Computed values

When NbMoSe4 (space group P-6m2) is calculated with PBE+D3(BJ), the heat of formation is -0.75 eV/atom.
We ran DFT-PBE on ZnMoCs2F6 (space group Fm-3m) and found that its heat of formation is -2.29 eV/atom.
We ran DFT-PBE on In2GaAsSb2 (space group P3m1) and found that its calculated band-gap energy is 0.00 eV.
When Au3AgSb (space group P2/m) is calculated with DFT-PBEsol, the heat of formation is 0.04 eV/atom.
When Ga2BAl3N6 (space group P31m) (+2% biaxial strain in (0001), no Poisson relaxation) is calculated with HSE06@PBE, the calculated band-gap energy is 4.33 eV.
We ran DFT-PBEsol on PtCu3Al6 (space group Pm) (+2% uniaxial strain along [001]) and found that its N(E) within ~0.2 eV of EF is 0.272 states/eV per atom, its strain energy per atom is 2.508 meV atom⁻¹ and its uniaxial stress (+ tensile, − compressive) is 2.742 GPa.
We ran MACE-MPA-0 (machine-learned potential) on Al2Sc3BN6 (space group C2/m) (remark: without LO-TO splitting) and found that its highest optical phonon frequency at Γ is 1299 1/cm.
When Ni2CoCu3P3 (space group Amm2) (-1% biaxial strain parallel to (010)) is calculated with DFT-PBE, the atomic volume is 11.8 Å3/atom.
When Hf7Sr (space group Pmm2) (+0.75% biaxial strain parallel to (001)) is calculated with DFT-PBEsol, the atomic volume is 23.3 Å3/atom.
We ran GFN1-xTB (tight binding) on NiCo3Si4 (space group P2_1) (+3% biaxial strain parallel to (100)) and found that its strain energy per atom is 11.64 meV atom⁻¹ and its mean in-plane normal stress in the tension-positive convention is 2.577 GPa.
When siderite (FeCO3) (+1.6% biaxial strain in (0001), no Poisson relaxation) is calculated with DFT-PBE, the total magnetic moment per atom is 0.80 μB/atom.
We ran HSE06@PBE on ordered Cd0.5Zn0.5Te (space group P3m1) (under uniaxial strain of -1% in the [11-20] direction) and found that its calculated Eg (direct) is 1.323 eV.
We ran DFT-PBE on rutile WO2 and found that its crystal density is 10.63 g cm⁻³, its average nearest-neighbor distance is 1.983 Å, its lattice parameter a is 4.995 Å, its unit cell dimension c is 2.702 Å and its avg. NN distance at the W site (6 neighbors) is 2.031 Å. In experiments on WO2 (P21/c), the density is 11.05 g/cm³.
When cubic perovskite ZrPbO3 (starting from the Pm-3m structure) is calculated with DFT-PBE, the lattice parameter a is 4.186 Å, the crystal density is 7.842 g cm⁻³, the average nearest-neighbor distance is 2.266 Å and the shortest Pb–X distance (X any atom) is 2.960 Å. When it is measured, a = 4.15 Å (cubic, 573 K) and the density is 7.9826 g/cm³ (cubic perovskite, 520 K, X-ray density from lattice constant).
When WSTe (space group P3m1) is calculated with optB88-vdW (remark: without LO-TO splitting), the highest optical phonon frequency at Γ is 330 1/cm.
When BeK4P2 (space group R-3m) is calculated with PET-OMat-S (machine-learned potential), the atomic volume is 32.7 Å3/atom. Experimentally, BeK4P2 (R-3m) has a volume of 32.36 Å³/atom (diffraction).